r2SCAN gives full-Heusler InNi$_{2}$Sc an average volume per atom of 15.1 A^3/atom.
r2SCAN predicts that Mg$_{2}$B in #164 has an average volume per atom of 15.8 A^3/atom.
r2SCAN predicts that CuLaOSe in #129 has an average volume per atom of 18.1 A^3/atom. When it is measured, the volume is 18.19 Å³/atom (diffraction).
r2SCAN gives Ga$_{2}$Pt$_{4}$Ca in #136 an average volume per atom of 17.2 A^3/atom.
r2SCAN gives Ga$_{3}$Y in #194 an average volume per atom of 19.2 A^3/atom.
r2SCAN gives Sn$_{3}$ZnHf$_{5}$ in #193 an average volume per atom of 20.5 A^3/atom.
PBE0 predicts that Nb$_{2}$LaRb$_{2}$O$_{7}$Cl in #123 has an average volume per atom of 17.5 A^3/atom. Measurements on it find a volume of 17.33 Å³/atom (diffraction).
r2SCAN gives D022 NbAl3 in I4/mmm an average volume per atom of 15.8 A^3/atom.
r2SCAN gives Hg$_{3}$Ca$_{5}$ in #140 an average volume per atom of 30.7 A^3/atom. Experiment gives it a volume of 30.81 Å³/atom (diffraction).
r2SCAN gives wurtzite-derived Mg$_{2}$SbN$_{3}$ an average volume per atom of 13.5 A^3/atom.
r2SCAN predicts that V6Ga2N in P-3m1 has an average volume per atom of 12.6 A^3/atom.
r2SCAN+rVV10 predicts that Bi$_{3}$CuTi$_{2}$Zr$_{3}$ in #193 has an average volume per atom of 20.5 A^3/atom.